Computed values

chalcopyrite CuBS2; HSE06 hybrid DFT; computed band gap 2.83 eV [observed: band gap = 3.61 eV (powder, UV-Vis diffuse reflectance)]
MgWPd6 in P4/mmm; HSE06 hybrid DFT; computed band gap 0.00 eV
I1 Se1 Y1 in Pmmn; HLE16; computed band gap 2.88 eV
Bi1 F5 O1 Rb2 in I4mm; DFT (PBEsol); computed band gap 1.89 eV
Rb2SeBr4I2 in C2/m; evGW0@r2SCAN; computed band gap 2.80 eV
Ge1 O3 Si1 in R-3; LC-ωPBE+SOC; computed band gap 9.31 eV
Cu1 Ga1 Ir1 Pd1 in F-43m; MS2; computed band gap 0.00 eV
Ba2ZnSn in Fm-3m; MS1; computed band gap 0.00 eV
hexagonal tungsten disilicide in P6222, -0.8% axial strain in the [11-20] direction; r2SCAN meta-GGA (remark: doubtful: the gap is so narrow that the bands may be crossed or inverted); computed band gap 0.14 eV [observed: WSi2 (hexagonal, P6222): band gap = 0.4 eV (film, from temperature dependence of resistivity, resistivity versus temperature)]
Ga1 In3 Se2 Y4 in Pm, +0.8% axial strain in the [010] direction; HSE06 hybrid DFT; computed band gap 0.00 eV
Al1 As2 Ga3 P1 Sb1 in P1; DFT (PBEsol); computed band gap 0.63 eV
Al2 As6 Ga5 Sb1 in R3m; HSE06 hybrid DFT; computed band gap 0.56 eV